Experimentally, unstrained V3Ge (Pm-3n) has a volume of 13.61 Å³/atom (diffraction). Calculations on A15 V$_3$Ge (Pm-3n, no. 223) (-2.4% uniaxial strain along [110]) with HISS yield a volume of 13 Å³/atom.